Computed values

formula & space group & case & method & remark & result & measured \\
\hline
beta-ytterbium borate & - & silicon substituting for boron ($\mathrm{Si_{B}}$), sublattice concentration 1/8 & r2SCAN & - & a 4.933 angstrom; c lattice constant 15.97 angstrom; avg. dopant–NN distance (3 neighbors) 1.636 angstrom; per-atom volume change ΔV/V$_0$ 0.400 % & - \\
potassium metaborate & R$\bar{3}$c, no. 167 & germanium substituting for boron ($\mathrm{Ge_{B}}$), sublattice concentration 1/12 & HSE06 & - & a 12.90 angstrom; c lattice constant 7.539 angstrom; avg. dopant–NN distance (3 neighbors) 1.768 angstrom; per-atom volume change ΔV/V$_0$ 2.806 % & - \\
B2 VRu & Pm-3m & Cu substituting for V, 12.5% Cu & r2SCAN & - & a 2.979 angstrom; avg. dopant–NN distance (8 neighbors) 2.594 angstrom; per-atom volume change ΔV/V$_0$ -0.772 % & - \\
Ga2Al2N3P & R3m & Ge substituting for Al (3-fold site), 1 in 8 & r2SCAN & - & a 3.307 angstrom; c lattice constant 32.98 angstrom; avg. dopant–NN distance (3 neighbors) 2.079 angstrom; per-atom volume change ΔV/V$_0$ 1.386 % & - \\
Hf3Sn2S7Se3 & P3m1 & As substituting for Se (site 3 of 3), 1 in 9 & r²SCAN+D3(BJ) & - & a 3.679 angstrom; c lattice constant 30.22 angstrom; avg. dopant–NN distance (3 neighbors) 2.691 angstrom; per-atom volume change ΔV/V$_0$ -0.100 % & - \\
MgPbSSe & C2/m, no. 12 & - & HSE06 & - & a 13.66 angstrom; length of lattice vector b 4.004 angstrom; c lattice constant 6.906 angstrom; crystal density 6.106 g/cm3; mean distance to the closest neighbouring atom 2.757 angstrom; average distance from S to its 6 nearest neighbors 2.841 angstrom & - \\
FrK$_2$F$_3$ & P$\bar{3}$m1, no. 164 & chlorine substituting for fluorine ($\mathrm{Cl_{F}}$) (next to 6 K), x_Cl = 3.7% & HSE06 & - & a 4.028 angstrom; c lattice constant 9.894 angstrom; avg. dopant–NN distance (6 neighbors) 2.978 angstrom; per-atom volume change ΔV/V$_0$ 2.231 % & - \\
triclinic copper tungstate & P$\bar{1}$, no. 2 & niobium substituting for tungsten ($\mathrm{Nb_{W}}$), sublattice concentration 1/4 & r2SCAN & not the ground state & a 4.724 angstrom; length of lattice vector b 4.903 angstrom; c lattice constant 5.861 angstrom; avg. dopant–NN distance (6 neighbors) 2.014 angstrom; per-atom volume change ΔV/V$_0$ 0.294 % & - \\
FGT & P6$_3$/mmc, no. 194 & - & r²SCAN+D3(BJ) & - & a 4.034 angstrom; c lattice constant 16.54 angstrom; crystal density 7.060 g/cm3; mean distance to the closest neighbouring atom 2.455 angstrom; average interlayer spacing 8.269 angstrom & a = 3.991, c = 16.336 Å (single crystal, 295 K, single-crystal X-ray diffraction), density 7.3 g/cm³ (hexagonal, calculated from X-ray cell) \\
kesterite Cu2ZnGeS4 & I-4 & Na substituting for Zn, 1 in 4 & r2SCAN & - & a 5.307 angstrom; c lattice constant 10.73 angstrom; avg. dopant–NN distance (4 neighbors) 2.547 angstrom; per-atom volume change ΔV/V$_0$ 1.940 % & - \\
CaV2O5 & Pmmn & - & HSE06 & not the ground state & a 3.562 angstrom; length of lattice vector b 11.31 angstrom; c lattice constant 5.025 angstrom & a = 3.6 Å (X-ray diffraction, on the paper's own axes) \\
silver gallium sulfide & Pna2$_1$, no. 33 & - & HSE06 & - & a 6.674 angstrom; length of lattice vector b 8.075 angstrom; c lattice constant 6.488 angstrom & AgGaS2 (Pna21): a = 6.577, b = 8.066, c = 6.451 Å (nanostructure, powder XRD, on the paper's own axes) \\
InAuCuBi & P3m1, no. 156 & - & r2SCAN & - & a 4.355 angstrom; c lattice constant 5.322 angstrom & - \\
La$_4$Si$_2$Sb & I$\bar{4}$2d, no. 122 & copper substituting for silicon ($\mathrm{Cu_{Si}}$), sublattice concentration 1/8 & r2SCAN & - & a 9.509 angstrom; c lattice constant 9.373 angstrom; avg. dopant–NN distance (8 neighbors) 3.277 angstrom; per-atom volume change ΔV/V$_0$ -0.371 % & - \\
MnRuFeGa & R3m, no. 160 & - & PBEsol & - & a 4.088 angstrom; c lattice constant 9.993 angstrom & - \\
Ba$_3$AlN$_3$ & P6$_3$/m, no. 176 & - & r2SCAN & - & a 8.135 angstrom; c lattice constant 5.647 angstrom & - \\